trigonal Ac$_{2}$SnCl$_{2}$ (P$\bar{3}$m1); HSE06; computed energy band gap 0.90 eV
hexagonal DyAuIn (P$\bar{6}$2m); r2SCAN (remark: 4f moments left out); net magnetization 0.00 μB/atom
CdSnSb2 (P-4m2); PBEsol; direction-averaged CLTE (PBEsol, full QHA, T = 300 K) 5.7 10⁻⁶/K; fraction of the positive thermal expansion canceled by negative-Grüneisen modes at 300 K (PBEsol) 42 %
monoclinic RbCuPdSe$_{5}$ (P2$_{1}$/m); HSE06; computed smallest direct band-gap energy E$_{g}$,dir 1.85 eV
rhombohedral Ag$_{2}$CaCdI$_{6}$ (R$\bar{3}$), temperature: 300; PET-OMAD, anharmonic (SCPH) (on a structure that the potential relaxed and DFT didn't); lowest static phonon frequency in the supercell at 300 K (SCPH, machine-learned potential) 15 1/cm; static frequency of the softest cell-doubling mode at 300 K (SCPH, machine-learned potential) 20 1/cm; lowest static optical phonon frequency at Γ, if that mode is polar (SCPH, ML potential, 300 K) 30 1/cm; anharmonicity metric σ$_{A}$ (MLFF-based SCPH, T = 300 K) 0.46; vibrational contribution to the free energy at 300 K by SCPH with a machine-learned force field (MLFF) -87.5 meV atom⁻¹; lowest temperature of dynamical stability from SCPH with an MLIP 0.0 K
Nb2C (P-3m1); PBEsol, Reuss's bound at 300 K; bulk modulus in the Reuss approximation at 300 K calculated with the PBEsol functional 227 GPa
monoclinic InMoO$_{4}$ (C2/m); HSE06; computed smallest direct band-gap energy E$_{g}$,dir 2.01 eV
Sc3Be8P8 (P-3m1); r2SCAN; net magnetization 0.00 μB/atom
TlHF2 (I4/mcm); r2SCAN; volume per atom 15.3 Å3/atom
tetragonal Ca$_{4}$Bi$_{2}$O (I4/mmm); DD-r²SCANH with spin-orbit coupling; computed energy band gap 1.15 eV
TlSrBiCl6 (P3); r²SCAN+rVV10; density ρ 5.04 g/cm³; cohesive energy 3.44 eV/atom
rhombohedral CaMg$_{2}$GaN$_{3}$ (R3m); r2SCAN; ε$_{∞}$ 5.63; wavenumber of the lowest optical phonon at the Γ point 110 1/cm; wavenumber of the highest vibrational mode at the Brillouin zone center with TO–LO splitting 708 1/cm; average frequency ω$_{avg}$ of the polar lattice vibrations 312 1/cm
TeO2 (P62); HSE06 (remark: without LO-TO splitting); highest optical phonon frequency at Γ 780 1/cm [observed: TeO2 (P43212): highest zone-centre phonon = 786 cm⁻¹ (single crystal, 85 K, Raman scattering)]
cubic Ca$_{3}$AsN; HSE06; computed energy band gap 1.50 eV
hexagonal BaFe$_{2}$Al$_{9}$ (P6/mmm); r2SCAN; volume per atom 18.1 Å3/atom
LiCoO2 (P-3m1); r²SCAN+U; volume per atom 8.1 Å3/atom [observed: LiCoO2 (R-3m): volume = 8.06 Å³/atom (diffraction)]
tetragonal YCu$_{4}$Al$_{8}$ (I4/mmm); r2SCAN; shear modulus G 73 GPa; modulus of elasticity in tension 180 GPa
spinel ZnAl$_{2}$S$_{4}$; r2SCAN (remark: without LO-TO splitting); highest optical phonon frequency at Γ 442 1/cm
InSb2Se4Br (C2/m); derived from a calculation of effective masses (r²SCAN on HSE06+D3's structure, without spin-orbit coupling); average in-plane electron effective mass (r2SCAN) 0.26 mₑ
Na2BaSiO4 (I-42m); PBEsol; maximum thickness-shear electromechanical coupling coefficient k² 3.9 %; largest transverse piezoelectric stress coefficient e$_{31}$,f of a film clamped in plane 0.83 C/m²; (e$_{31}$,f²/ε)_max 5.1 GPa
orthorhombic Zn$_{2}$VN$_{3}$ (Cmc2$_{1}$); r²SCAN+rVV10; mean refractive index change per unit pressure 0.79 10⁻³ per GPa; largest stress-optical coefficient 11.24 per TPa; max. AOFM for longitudinal acoustic waves 1.85 10⁻¹⁵ s³/kg; Brillouin figure (n⁷p²/ρv)_max 265 10⁻⁹ m² s/kg
cubic RbCaF$_{3}$ (Pm$\bar{3}$m); r²SCAN+rVV10; net magnetization 0.00 μB/atom
cubic Mg$_{6}$Ir$_{7}$Al$_{16}$ (Fm$\bar{3}$m); r2SCAN; a* minus b* in the CIE L*a*b* colour space -12
cubic K$_{2}$RuPbH$_{6}$ (Fm$\bar{3}$m); r²SCAN+rVV10; net magnetization 0.00 μB/atom